First-principles data

When Sn3O4 [No. 14] is calculated with PET-OMAD-S+D3(BJ) (machine-learned potential), the V/N is 15.3 A^3/atom.
When YNiIn2 [Cmcm] is calculated with DFT-HSE06, the V/N is 20.6 A^3/atom. Measurements on it find a volume of 20.52 Å³/atom (diffraction).
When Sr2Pd2Ga [Immm] is calculated with DFT (LDA), the V/N is 22.5 A^3/atom.
We ran DFT-r2SCAN on Sn3PdPt2La2Ca [No. 38] and found that its V/N is 23.3 A^3/atom.